First-principles data

LuYO3 (P3m1) by MACE-MPA-0 (machine-learned potential) => formation energy -3.70 eV per atom
rhombohedral BiSbSe$_{3}$ (R3m) by r2SCAN+D3(BJ) => lowest optical phonon at the zone centre (negative if imaginary) 45.58 cm⁻¹
monoclinic Sn$_{4}$PdAu$_{3}$ (P2/m) by PET-OMat-S (machine-learned potential) => lowest optical phonon at the zone centre (negative if imaginary) 29.93 cm⁻¹
hexagonal SnCd$_{2}$ (P6$_{3}$/mmc), at 6 GPa by DFT (PBE) => lattice constant a 5.136 Å, lattice constant c 5.944 Å, density 8.401 g/cm³, mean distance to the nearest neighbour 2.968 Å, mean distance from the Sn site to its 11 nearest neighbours 3.158 Å
orthorhombic SbNbO$_{4}$ (Pnna) by DFT (PBE) => shear modulus (Hill average) 21.79 GPa, Young's modulus (Hill average) 59.34 GPa, Poisson's ratio (Hill average) 0.362, longitudinal speed of sound in a polycrystal 4.318 km/s, transverse speed of sound in a polycrystal 2.009 km/s, elastic Debye temperature 277.6 K
cubic Li$_{2}$Mg (Fd$\bar{3}$m), +2% biaxial strain in the (001) plane by SevenNet-0 (machine-learned potential) => lowest optical phonon at the zone centre (negative if imaginary) -48.08 cm⁻¹
trigonal AlGaPAs (P3m1), +1% biaxial strain in the (0001) plane, other dimensions held by PET-OMat-S (machine-learned potential) => energy relative to the unstrained cell 2.438 meV/atom, mean in-plane stress, positive in tension 1.718 GPa
trigonal Ga$_{2}$BP$_{3}$ (P3m1) by DFT (PBEsol) (remark: doubtful) => static dielectric constant 12.0
hexagonal ZrC (zirconium carbide) (P6$_{3}$mc), started as P63mc (form 2) by MACE-MPA-0 (machine-learned potential) => volume 16.1 Å³ per atom [measured: ZrC (Fm-3m): volume 12.98 Å³/atom (298 K, diffraction)]
Ti5Al2C3 (R-3m), +1% biaxial strain in the (10-10) plane by r2SCAN meta-GGA => theoretical band gap 0.00 eV
Sr2HfZrO6 (Fm-3m) by DFT (PBE) => theoretical smallest direct gap 3.497 eV
trigonal Re$_{2}$W$_{2}$S$_{3}$Se$_{5}$ (P3m1) by DFT-LDA => density of states within about 0.4 eV of the Fermi level 0.431 states/eV per atom
tetragonal TaRbCs$_{2}$Se$_{8}$ (I$\bar{4}$2m) by DFT-LDA => mean electron effective mass 0.62 electron masses
hexagonal GaNaS$_{2}$ (P$\bar{6}$m2) by DFT-LDA => density of states within about 0.2 eV of the Fermi level 0.558 states/eV per atom
monoclinic Ni$_{3}$IrSi$_{4}$ (Cc), +1.6% uniaxial strain along [001] by DFT (PBEsol) => density of states within about 0.4 eV of the Fermi level 0.257 states/eV per atom, energy relative to the unstrained cell 2.136 meV/atom, uniaxial stress, positive in tension 3.724 GPa
RbLaS2 (R-3m, no. 166), -2.4% biaxial strain in the (10-10) plane by r2SCAN meta-GGA (remark: without LO-TO splitting) => highest zone-center phonon frequency 249 cm⁻¹
monoclinic Mo$_{5}$ZrN$_{6}$ (C2/m), -0.8% biaxial strain in the (001) plane by DFT (PBEsol) => volume 10.0 Å³ per atom
tetragonal NbBi$_{2}$NaO$_{6}$ (P4mm) by DFT (PBE) => formation energy -1.72 eV per atom
orthorhombic HfTa$_{2}$Si$_{6}$ (C222) by SCAN => density of states within about 0.2 eV of the Fermi level 0.198 states/eV per atom
tetragonal InSc$_{2}$YN$_{4}$ (P4mm), at 2.5 GPa by DFT (PBE) => lattice constant a 3.287 Å, lattice constant c 9.337 Å, density 5.754 g/cm³, mean distance to the nearest neighbour 2.236 Å, shortest distance from Y to its first shell of neighbours 2.330 Å, longest distance from Y to its first shell of neighbours 2.433 Å
monoclinic NiN$_{6}$H$_{12}$O$_{4}$ (C2/m), +3.6% uniaxial strain along [010] by rev-vdW-DF2 (remark: doubtful) => mean electron effective mass 5.62 electron masses
trigonal Ga$_{3}$ScCu$_{4}$O$_{8}$ (P$\bar{3}$m1) by SevenNet-l3i5 (machine-learned potential) => formation energy -1.58 eV per atom
WNb2Mo3Co7 (R3m) by MACE-MPA-0 (machine-learned potential) => formation energy -0.05 eV per atom
orthorhombic MoW (Cmme), +0.75% biaxial strain in the (001) plane by EAM (force field) => volume 15.9 Å³ per atom